A15 Mo3Si (Pm-3n), -1.5% biaxial strain in the (001) plane by DFT-PBEsol => reflectivity R(λ = 589 nm) 55.77 %, n at 589 nm 4.103, absorption index k at 589 nm 3.327, n at 193 nm 1.824, absorption index k at 193 nm 2.662
CuSiO3 (Pmma), -1.6% biaxial strain in the (001) plane by r2SCAN+D3(BJ) (remark: not the ground state) => lattice parameter a 8.473 Å, b-axis lattice constant 2.787 Å, unit cell dimension c 4.696 Å, calculated density 4.183 g/cm3, mean nearest-neighbor separation 1.682 Å, shortest Si nearest-neighbour distance 1.616 Å; vs experiment: CuSiO3 (orthorhombic, CuGeO3 type, Pmma): a = 8.774, b = 2.833, c = 4.636 Å (powder, standard setting, X-ray diffraction, on the paper's own axes)